DFT results

Na2Ga2GeS6 [Fdd2, no. 43]
functional: DFT-HSE06
theoretical min. direct gap: 3.85 eV
theoretical energy gap including spin-orbit interaction: 3.85 eV
observed: band gap = 3.1 eV, band gap = 3.1 eV (orthorhombic)